compound & space group & lab value & theory & V(300 K) from r2SCAN with phonon contributions [Å³/atom] \\
\hline
C15 CaNi$_{2}$ & - & - & r²SCAN, at 300 K with vibrations & 15.26 \\
InNbO$_{4}$ (indium niobate) & No. 13 & volume 11.96 Å³/atom (diffraction) & r²SCAN, at 300 K with vibrations & 12.19 \\
Nb3Sb & Pm-3n & volume 18.19 Å³/atom (diffraction) & r²SCAN, at 300 K with vibrations & 18.54 \\
TiV2C2 & Immm & - & r²SCAN, at 300 K with vibrations & 11.15 \\
ScPtAl & No. 62 & - & r²SCAN, at 300 K with vibrations & 17.64 \\
Bi$_{2}$Mg$_{4}$O$_{9}$ & No. 165 & - & r²SCAN, at 300 K with vibrations & 11.63 \\
YZrNi$_{8}$B$_{2}$ & No. 191 & - & r²SCAN, at 300 K with vibrations & 11.95 \\
Y$_{2}$SbSe & No. 166 & - & r²SCAN, at 300 K with vibrations & 27.19 \\
Bi$_{4}$As$_{3}$Se & No. 6 & - & r²SCAN+rVV10, at 300 K with vibrations & 28.10 \\
Ta7Cr & R-3m & - & r²SCAN, at 300 K with vibrations & 17.63 \\
zinc-blende gallium antimonide & No. 216 & - & r²SCAN+rVV10, at 300 K with vibrations & 28.61 \\